DFT results

Within r²SCAN, SnNi₂Gd₂ [Immm, No. 71] is found to have a maximum local magnetic moment of 7.20 μ_B, a magnetization of 1.68 T, a magnitude of the spin polarisation P at the Fermi energy of 37 % and an energetic preference for ferromagnetism over the lowest-lying alternative ordering of 30 meV per magnetic atom.
Within r²SCAN, Fe₂AgO₄ [R3m, No. 160] is found to have a maximum local magnetic moment of 3.84 μ_B, a magnetization of 0.86 T and an energetic preference for ferromagnetism over the lowest-lying alternative ordering of -128 meV per magnetic atom.
Within r²SCAN, FeRbF₄ [R3m, No. 160] is found to have a maximum local magnetic moment of 3.97 μ_B, a magnetization of 0.21 T and an energetic preference for ferromagnetism over the lowest-lying alternative ordering of -91 meV per magnetic atom.
Within r2SCAN+rVV10, TcReCl₈ [Pc, No. 7] is found to have a maximum local magnetic moment of 1.33 μ_B and a magnetization of 0.20 T.
Within r²SCAN, rutile-type CoF₂ is found to have a maximum local magnetic moment of 2.59 μ_B, a magnetization of 0.00 T and an energetic preference for ferromagnetism over the lowest-lying alternative ordering of -16 meV per magnetic atom. In the lab, it shows an ordered moment of 2.57 μB (rutile, powder, for Co, neutron diffraction).
Within r²SCAN, NiPt6Si [Fm-3m] is found to have a maximum local magnetic moment of 1.16 μ_B, a magnetization of 0.00 T, a magnitude of the spin polarisation P at the Fermi energy of 0.0 % and an energetic preference for ferromagnetism over the lowest-lying alternative ordering of -5 meV per magnetic atom.
MnCO₃ [R32, No. 155] was studied in r2SCAN+U, where its maximum local magnetic moment equals 4.31 μ_B, its magnetization equals 0.00 T and its energetic preference for ferromagnetism over the lowest-lying alternative ordering equals -11.1 meV per magnetic atom. As measured, MnCO3 (calcite, R-3c) has an ordered moment of 5 μB (for Mn).
Within r²SCAN, NiCe₂Ge₆ [C2/m, No. 12] is found to have a maximum local magnetic moment of 0.86 μ_B, a magnetization of 0.00 T, a magnitude of the spin polarisation P at the Fermi energy of 0.0 % and an energetic preference for ferromagnetism over the lowest-lying alternative ordering of -6 meV per magnetic atom.
Within r²SCAN, NiGdSb [F-43m, No. 216] is found to have a maximum local magnetic moment of 7.04 μ_B, a magnetization of 0.00 T and an energetic preference for ferromagnetism over the lowest-lying alternative ordering of -4.4 meV per magnetic atom.
FeScO₄H₂ [Cc, No. 9] was studied in r2SCAN+U, where its maximum local magnetic moment equals 3.95 μ_B, its magnetization equals 0.00 T and its energetic preference for ferromagnetism over the lowest-lying alternative ordering equals -93.9 meV per magnetic atom.
NpLi₂N₂ [P-3m1, No. 164] was studied in r²SCAN, where its maximum local magnetic moment equals 2.70 μ_B, its magnetization equals 0.00 T and its energetic preference for ferromagnetism over the lowest-lying alternative ordering equals -1 meV per magnetic atom.
Mn₂Mg₄SiO₈ [I4/mmm, No. 139] was studied in r2SCAN+U, where its maximum local magnetic moment equals 4.14 μ_B, its magnetization equals 0.00 T and its energetic preference for ferromagnetism over the lowest-lying alternative ordering equals -68 meV per magnetic atom.